Formula & Symmetry & Method & Result & experiment \\
\hline
ThCr2Si2-type LaCo2P2 & I4/mmm & PBEsol & N(E) within ~0.2 eV of EF 0.741 states/eV per atom; spin polarisation in the vicinity of the Fermi level 35.82 %; maximum local spin moment 0.391 μB & ordered moment = 0.4 μB (tetragonal, for Co) \\
Ru & - & LDA & N(E) within ~0.2 eV of EF 0.791 states/eV per atom & - \\